WMoTe2SSe (space group P1), substitutional tin on the molybdenum site (site 2 of 2), 1 out of 4 / optB88-vdW / calculated widest gap in the density of states around EF: 0.255 eV / calculated HOMO-LUMO energy gap ΔEHL: 0.255 eV
SnGeSSe (space group R3m) / mBJ / calculated widest gap in the density of states around EF: 0.599 eV / calculated HOMO-LUMO energy gap ΔEHL: 0.599 eV
boron nitride (space group Fmm2) / HSE06@PBE / calculated widest gap in the density of states around EF: 4.607 eV / calculated HOMO-LUMO energy gap ΔEHL: 4.607 eV; vs measured: BN (hexagonal, P63/mmc): band gap 5.9 eV (direct)
MgZn2O3 (space group Imm2), substitutional manganese on the zinc site, 10% Mn substitution / PBEsol+U / calculated widest gap in the density of states around EF: 0.969 eV / calculated HOMO-LUMO energy gap ΔEHL: 0.969 eV; vs measured: MgZn2O3 (alloy, P63mc): band gap 3.99 eV (film, optical transmission)
YScTa2O8 (space group P2), neutral O vacancy (next to 1 Sc, 1 Ta and 1 Y), 24-atom cell / PBEsol / calculated widest gap in the density of states around EF: 2.977 eV / calculated HOMO-LUMO energy gap ΔEHL: 0.754 eV
InAl2N3 (space group Cmc21), Hg substituting for In, 1 in 6 / LDA / calculated widest gap in the density of states around EF: 1.864 eV / calculated HOMO-LUMO energy gap ΔEHL: 0.000 eV
HfGe2SiO8 (space group Cmmm), N substituting for O (next to 2 Ge and 1 Hf), 6.25% N / HSE06@PBE / calculated widest gap in the density of states around EF: 1.787 eV / calculated HOMO-LUMO energy gap ΔEHL: 1.623 eV / total spin magnetic moment of the cell: 1 μ_B / maximum spin magnetic moment on a single atom: 0.261 μ_B
Al2SeS (space group P-6m2), neutral S-on-Al antisite (next to 1 Al and 3 Se), 72-atom cell / PBE+D3 (remark: doubtful: the moment doesn't fit the electron count, so bands are partly filled on this k-mesh) / calculated widest gap in the density of states around EF: 0.992 eV / calculated HOMO-LUMO energy gap ΔEHL: 0.000 eV
GeSi6 (space group P1), substitutional tin on the germanium site (site 1 of 2), 1 out of 4 / GFN1-xTB (tight binding) / calculated widest gap in the density of states around EF: 0.358 eV / calculated HOMO-LUMO energy gap ΔEHL: 0.358 eV
Pb4Al2TaNbO12 (space group I4/mmm) / PBEsol0 / calculated widest gap in the density of states around EF: 2.854 eV / calculated HOMO-LUMO energy gap ΔEHL: 2.854 eV
tungsten trioxide (space group P4/nmm), -1% biaxial strain in the (001) plane / PBE / calculated widest gap in the density of states around EF: 0.521 eV / calculated HOMO-LUMO energy gap ΔEHL: 0.521 eV; vs measured: unstrained WO3 (P21/c): band gap 2.7 eV (indirect)
GaBP2 (space group R3m), substitutional cadmium on the gallium site, 1 out of 7 / r2SCAN+D3(BJ) / calculated widest gap in the density of states around EF: 0.379 eV / calculated HOMO-LUMO energy gap ΔEHL: 0.000 eV
GeBi2Sb2Te7 (space group P-3m1) / HSE06@PBE / calculated widest gap in the density of states around EF: 0.449 eV / calculated HOMO-LUMO energy gap ΔEHL: 0.449 eV
strontium disulfide (space group I4/mcm) / r2SCAN / calculated widest gap in the density of states around EF: 1.696 eV / calculated HOMO-LUMO energy gap ΔEHL: 1.696 eV; vs measured: SrS2 (C2/c): band gap 2.47 eV (nanostructure, diffuse reflectance)
ScAlN2 (space group Cm) / LDA / calculated widest gap in the density of states around EF: 2.560 eV / calculated HOMO-LUMO energy gap ΔEHL: 2.560 eV
GaScAl2O6 (space group Imm2) / LDA / calculated widest gap in the density of states around EF: 2.562 eV / calculated HOMO-LUMO energy gap ΔEHL: 2.562 eV
MgZnSe2 (space group R3m), neutral selenium vacancy (next to 3 Mg and 1 Zn), periodic cell with 28 atoms / HSE06+D3(BJ) / calculated widest gap in the density of states around EF: 2.593 eV / calculated HOMO-LUMO energy gap ΔEHL: 2.593 eV
zinc-blende TiC (space group F-43m) / PBE / calculated widest gap in the density of states around EF: 0.455 eV / calculated HOMO-LUMO energy gap ΔEHL: 0.455 eV
AlGa2P3 (space group I-4m2) / HSE06+D3(BJ) / calculated widest gap in the density of states around EF: 2.281 eV / calculated HOMO-LUMO energy gap ΔEHL: 2.281 eV
barium calcium tungstate (space group I4/m), neutral barium-on-calcium antisite defect, periodic cell with 40 atoms / HSE06@PBE / calculated widest gap in the density of states around EF: 4.622 eV / calculated HOMO-LUMO energy gap ΔEHL: 4.622 eV; vs measured: undoped Ba2CaWO6 (I4/m): optical gap 3.6 eV (at room temperature, from the onset of optical absorption)
W3MoO12 (space group Cm), substitutional nitrogen on the oxygen site (site 6 of 7), 4.17% N substitution / HSE06 (remark: doubtful: the cells may differ in a second way, such as a distortion that only some of them made, so their differences needn't come from the stated change) / calculated widest gap in the density of states around EF: 1.737 eV / calculated HOMO-LUMO energy gap ΔEHL: 1.737 eV
potassium tetrachloropalladate(II) (space group P4/mmm) / HSE06@PBE (remark: doubtful) / calculated widest gap in the density of states around EF: 2.986 eV; vs measured: optical gap 1.83 eV (single crystal, 8 K, optical absorption)
rock salt magnesium sulfide (space group Fm-3m), neutral interstitial magnesium, periodic cell with 54 atoms / r2SCAN (remark: doubtful: the moment doesn't fit the electron count, so bands are partly filled on this k-mesh) / calculated widest gap in the density of states around EF: 3.172 eV / calculated HOMO-LUMO energy gap ΔEHL: 0.000 eV
ilmenite zinc metastannate, neutral interstitial oxygen, periodic cell with 40 atoms / HSE06@PBE / calculated widest gap in the density of states around EF: 2.566 eV / calculated HOMO-LUMO energy gap ΔEHL: 2.566 eV; vs measured: undoped ZnSnO3 (R-3): optical gap 3.7 eV (at an unstated temperature, by optical absorption)